## HfSnPtS6 (#156), lattice parameters set to HfSnPtSe6 values
HSE06+D3(BJ) results
theoretical Eg (direct): 2.040 eV

## GaBN2 (#156)
HSEsol results
theoretical Eg (direct): 4.733 eV
orientationally averaged effective hole mass (harmonic average): 0.690 m0

## rhombohedral Sb2Te3 (#166), under +3.6% shear between [11-20] and [1-100]
HSE06+D3 results
theoretical Eg (direct): 0.248 eV
strain energy per atom: 3.868 meV per atom
shear stress component: 1.072 GPa

## Fr2AsOF5 (#107)
B3LYP results
theoretical Eg (direct): 5.425 eV

## InGa2AlSb4 (#82)
N12-SX results
theoretical Eg (direct): 1.023 eV
orientationally averaged effective hole mass (harmonic average): 0.115 m0

## AsS2 (#12)
M06-SX results
theoretical Eg (direct): 2.422 eV

## β′-MoO3 (#14)
r2SCAN results
theoretical Eg (direct): 1.598 eV
measured: MoO3 (orthorhombic alpha-MoO3, Pnma): smallest direct gap 3.2 eV (nanostructure, diffuse reflectance spectroscopy)

## N (Cmcm)
GW (G₀W₀@HSE06) results
theoretical Eg (direct): 14.23 eV
measured: N2 (Pa-3): optical gap 8.5 eV (film, 6 K, VUV absorption)

## VN (#109)
r2SCAN+rVV10 results
remark: doubtful: the gap is so narrow that the bands may be crossed or inverted
theoretical Eg (direct): 0.170 eV

## perovskite CdTiO3 (#62), [001] axis strained uniaxially by -1.6%
PBEsol results
theoretical Eg (direct): 2.204 eV
measured: unstrained CdTiO3 (Pnma): band gap 2.8 eV (powder, diffuse reflectance)

## Mg2PbSnTe4 (#10)
r2SCAN results
remark: doubtful: the gap is so narrow that the bands may be crossed or inverted
theoretical Eg (direct): 0.201 eV

## C10H14MgN4O8 (P-1), -1.5% biaxial strain in the (001) plane
r2SCAN+D3(BJ)-ATM results
theoretical Eg (direct): 3.551 eV

## In3GaP3As (Amm2)
evGW0@r2SCAN results
theoretical Eg (direct): 0.995 eV

## KSrBi (#129)
DD-RSH-CAM results
theoretical Eg (direct): 1.367 eV
median of the optical transition energies: 3.541 eV

## Na2HgSnS2Te2 (#42), [001] axis strained uniaxially by +0.5%
HSE06 results
theoretical Eg (direct): 0.966 eV

## chalcopyrite AgGaSe2, under +2.25% shear between [110] and [001]
HSE06 results
theoretical Eg (direct): 1.411 eV
orientationally averaged effective hole mass (harmonic average): 0.310 m0
strain energy per atom: 1.014 meV per atom
shear stress component: 0.570 GPa
measured: unstrained AgGaSe2 (I-42d): band gap 1.79 eV

## CO2 (#136), at 2 GPa
evGW0@PBEsol results
theoretical Eg (direct): 11.45 eV

## C8H7ClO2Ru (#2), biaxially strained by +1% in the (001) plane
HSE06+D3(BJ) results
theoretical Eg (direct): 4.012 eV

## SiH4 (#217), at 1 GPa
mBEEF results
theoretical Eg (direct): 7.448 eV

## C20H16Br2 (#2), at 1.5 GPa
HSE06+D3 results
theoretical Eg (direct): 4.248 eV

## Ba2HgS3 (#62)
HISS results
theoretical Eg (direct): 2.706 eV

## Cd3S2Se (#15)
revM06 results
theoretical Eg (direct): 2.450 eV

## CsKInBi (#160), at 1 GPa
HSE12s results
theoretical Eg (direct): 0.994 eV

## Ag3LaGa2O6 (#12), [100] axis strained uniaxially by -2%
r2SCANh+SOC results
theoretical Eg (direct): 2.157 eV

## beta-SnSe (Cmcm)
M06-SX results
theoretical Eg (direct): 0.924 eV
measured: SnSe (orthorhombic layered Pmcn, Pnma): smallest direct gap 1.05 eV (300 K, polarised white-light reflection/transmission)

## MgHg3S4 (R3m), on the lattice of MgCd3S4
GW (G₀W₀@r2SCAN) results
theoretical Eg (direct): 0.799 eV

## Zn5HgS6 (#1)
HSE06 results
theoretical Eg (direct): 2.449 eV
median of the optical transition energies: 6.231 eV

## PdSiSe3 (C2/m), +2% uniaxial strain along [100]
rev-vdW-DF2 results
theoretical Eg (direct): 1.069 eV

## tetragonal CaTiO3 (#140), [110] axis strained uniaxially by +1.5%
CAM-B3LYP results
theoretical Eg (direct): 6.844 eV
measured: unstrained CaTiO3 (orthorhombic perovskite, Pnma): smallest direct gap 3.5 eV (Gamma-Gamma, approximate)

## LuCuCdAs2 (P3m1)
HSEsol results
theoretical Eg (direct): 1.000 eV

## Mg2SnSiN4 (I-4), -3% biaxial strain in the (001) plane
PBEsol results
theoretical Eg (direct): 2.434 eV

## YAgS2 (C2/m)
DD-RSH-CAM results
theoretical Eg (direct): 3.413 eV